crystal & symmetry & method & calculated band gap [eV] & measured \\
\hline
ScZr2N & Cmmm & r²SCAN & 0.0 & - \\
Sc2TiO5 & Cmc21 & DD-RSH-CAM & 6.5 & - \\
Rb3BS3 & P21/c & r²SCAN & 3.0 & - \\
ZrW3N4 & Pm-3m & r²SCAN & 0.0 & - \\
NaLaO2 & R-3m & HSE & 5.4 & - \\
Sr2YNbO6 & P21/c & HSE & 4.9 & band gap = 3.9 eV (powder, diffuse reflectance) \\
double perovskite Sr2YTaO6 & - & HSE & 5.5 & band gap = 4.7 eV (powder, diffuse reflectance) \\
Cs2SnGe3O9 & P63/m & HSE & 4.7 & - \\